First-principles data

PET-MAD-S 1.6 (machine-learned potential) run on AgCuAl₂S₄ (I4̄) finished: modulus of rigidity (Hill average) = 25.35 GPa, aggregate Young's modulus Y (VRH) = 68.22 GPa, elastic stiffness constant C11 = 95.71 GPa, elastic stiffness constant C12 = 62.84 GPa, elastic stiffness constant C13 = 63.04 GPa, elastic stiffness constant C33 = 93.37 GPa
PBE+D3(BJ) run on copper indium telluride (P4̄m2) finished: cell volume per atom = 27.0 A^3/atom; vs measured: CuInTe2 (I-42d): volume 29.33 Å³/atom (diffraction)
DFT (PBE) run on Al2B4N5As (Cm) (remark: doubtful: it includes the strain energy of another functional's geometry) finished: formation enthalpy = -0.75 eV/atom
DFT (PBE) run on Ag₆STeI₂ (C2), -1.5% [001] uniaxial strain finished: harmonic mean of the directional hole effective masses = 0.835 m_0, strain energy = 0.313 meV per atom, σ (uniaxial, tension positive) = -0.259 GPa
MACE-MPA-0 (machine-learned potential) run on hcp magnesium (P6₃/mmc), under biaxial strain of -3.6% in the (112̄0) plane finished: lowest Γ-point phonon frequency excluding acoustic modes (imaginary reported as negative) = 118.8 1/cm
DFT (PBEsol) run on rutile vanadium dioxide (P4₂/mnm), -1% [001] uniaxial strain finished: cell parameter a = 4.552 Å, unit cell dimension c = 2.779 Å, mass per unit volume = 4.784 g cm⁻³, average nearest-neighbor distance = 1.902 Å, minimum first-shell distance around O = 1.902 Å, d_max from O to its first coordination shell = 1.920 Å; vs measured: unstrained VO2 (C4 (rutile type), P42/mnm): density 4.65 g/cm³; unstrained VO2 (R, P42/mnm): a = 4.55, c = 2.86 Å
r2SCAN+rVV10 run on HfSi (Cmcm) finished: density of states within about 0.4 eV of the Fermi energy = 0.306 states/eV per atom
DFT (PBE) run on HfBiCl, sheet, +3% biaxial strain in its plane (remark: doubtful) finished: strain energy = 16.22 meV per atom
DFT (PBE) run on ilmenite sodium antimonate, under biaxial strain of +1.2% in the (0001) plane finished: cell parameter a = 5.449 Å, unit cell dimension c = 16.16 Å, mass per unit volume = 4.621 g cm⁻³, average nearest-neighbor distance = 2.093 Å, minimum first-shell distance around Sb = 2.026 Å, d_max from Sb to its first coordination shell = 2.053 Å; vs measured: unstrained NaSbO3 (R-3): a = 5.301, c = 15.932 Å (X-ray diffraction); unstrained NaSbO3 (brizziite, R-3): density 4.95 g/cm³ (calculated from X-ray cell)
DFT (PBEsol) run on ordered Mg₀.₅Cd₀.₅Te (R3m), under biaxial strain of +0.75% in the (0001) plane finished: harmonic mean of the directional hole effective masses = 0.247 m_0, strain energy = 0.705 meV per atom, mean in-plane normal stress in the tension-positive convention = 0.503 GPa
DFT (PBEsol) run on Au3In3N2Sb2 (P4mm) finished: cell parameter a = 4.304 Å, unit cell dimension c = 10.87 Å, mass per unit volume = 9.957 g cm⁻³, average nearest-neighbor distance = 2.381 Å, minimum first-shell distance around Sb = 3.027 Å, d_max from Sb to its first coordination shell = 3.798 Å
DFT-LDA run on TaW2ReS8 (P-6m2) finished: net magnetic moment μ = 0.00 μB per atom
MACE-MPA-0 (machine-learned potential) run on alpha-silicon nitride, under biaxial strain of -0.8% in the (0001) plane finished: strain energy = 1.891 meV per atom, mean in-plane normal stress in the tension-positive convention = -3.683 GPa
DFT (PBEsol) run on MgZnSSe (P3m1) finished: lowest Γ-point phonon frequency excluding acoustic modes (imaginary reported as negative) = 39.93 1/cm
PET-OMat-S (machine-learned potential) run on PbSi5C5Sn (P3) finished: lowest Γ-point phonon frequency excluding acoustic modes (imaginary reported as negative) = 103.5 1/cm
PET-OMat-S (machine-learned potential) run on Li₂CoMn₃O₈ (R3̄m) finished: cell volume per atom = 10.0 A^3/atom
DFT (PBE) run on cubic GeTe (Fm-3m) finished: cell volume per atom = 27.4 A^3/atom; vs measured: volume 26.81 Å³/atom (diffraction)
DFT (PBE) run on ZrNiAl (P6̄2m), (112̄0) biaxial strain, ε∥ = +2%, ε⊥ = 0 finished: average nearest-neighbor distance = 2.611 Å, minimum first-shell distance around Al = 2.477 Å, d_max from Al to its first coordination shell = 3.082 Å
BLYP run on IrCu₃ (Pmm2) finished: formation enthalpy = 0.07 eV/atom
DFT (PBEsol) run on Cu₃InAlO₆ (R3m) finished: mass per unit volume = 5.767 g cm⁻³, average nearest-neighbor distance = 1.936 Å, cell parameter a = 3.239 Å, unit cell dimension c = 40.73 Å, mean bond length between the Cu site and its 4 nearest neighbours = 1.957 Å
DFT (PBEsol) run on ordered Si₀.₅Ge₂.₅N₄ (Pm), under biaxial strain of -3% in the (010) plane finished: d_max from Si to its first coordination shell = 1.772 Å, out-of-plane strain ε⊥ for the (010) orientation = 1.557 %
HSE06@PBE run on YGa₄AlN₆ (P3m1) finished: computed band gap Eg = 2.89 eV
DFT (PBEsol) run on β-lutetium pyrosilicate, -2.4% [100] uniaxial strain (remark: without LO-TO splitting) finished: maximum zone-center phonon frequency (no LO-TO splitting) = 1124 1/cm
DFT (r2SCAN) run on NiZnVO₄ (Cmcm) finished: net magnetic moment μ = 0.00 μB per atom
DFT (PBEsol) run on Ga4SbAs3 (P-43m) finished: cell volume per atom = 24.8 A^3/atom
HSE06@PBE run on hafnium carbide (P6₃mc) finished: computed minimum direct energy gap = 1.599 eV
DFT (PBEsol) run on Ta3CN2 (Ima2) finished: formation enthalpy = -1.02 eV/atom
SevenNet-l3i5 (machine-learned potential) run on FeCoPd₂B₄ (Pm) (remark: doubtful: it relaxed to a cell whose proportions differ from the given one's by over 8%) finished: modulus of rigidity (Hill average) = 57.99 GPa, aggregate Young's modulus Y (VRH) = 161.3 GPa
DFT (PBE) run on HfAl (P4/mmm) (remark: doubtful: it includes the strain energy of another functional's geometry) finished: relative energy vs. P6̄m2 ordering = -155.1 meV per atom
DFT (PBEsol) run on alpha-quartz GeO2 (P3221) finished: mass per unit volume = 4.251 g cm⁻³, average nearest-neighbor distance = 1.752 Å, cell parameter a = 4.987 Å, unit cell dimension c = 5.691 Å, mean bond length between the Ge site and its 4 nearest neighbours = 1.755 Å; vs measured: density 4.228 g/cm³ (hexagonal, α-quartz type), a = 4.97, c = 5.65 Å (low-quartz structure, hexagonal)
MACE-MPA-0 (machine-learned potential) run on ordered MgS₀.₂₅Se₀.₇₅ (R3m) finished: cell volume per atom = 26.2 A^3/atom
DFT (r2SCAN) run on Y5Si3 (P63/mcm), -1.5% uniaxial strain along [0001] finished: computed band gap Eg = 0.00 eV; vs measured: unstrained Y5Si3 (P63/mcm): band gap 0 eV (a metal, no gap)